molybdenum (I4/mmm, tetragonal) by r²SCAN → mean atomic volume 16.0 Å^3/atom [experiment: Mo (Im-3m): volume 15.58 Å³/atom (diffraction)]
Pb2Ge2SSe3 (I4/mmm), at 4 GPa by PET-OMat-S (machine-learned potential) → mean atomic volume 24.4 Å^3/atom
hafnium germanate (Cm, monoclinic) by MACE-MPA-0 (machine-learned potential) → mean atomic volume 13.1 Å^3/atom [experiment: HfGeO4 (I41/a): volume 10.34 Å³/atom (diffraction)]
LaAlTiO₅ (C2/c, monoclinic), (001) biaxial strain, ε = +1.5% by GGA-PBEsol → mean atomic volume 12.7 Å^3/atom
Nb₂Pt (I4/mcm, tetragonal) by GGA-PBEsol → mean atomic volume 17.3 Å^3/atom
TiOsFeAl (F4̄3m, cubic) by SCAN+rVV10 → mean atomic volume 13.1 Å^3/atom
Hf₃Zr₂VN₆ (P3m1, trigonal), (0001) biaxial strain, ε = -1% by r²SCAN → mean atomic volume 11.1 Å^3/atom
C₂H₄S₂ (Pna2₁, orthorhombic) by r²SCAN+D4 → mean atomic volume 13.9 Å^3/atom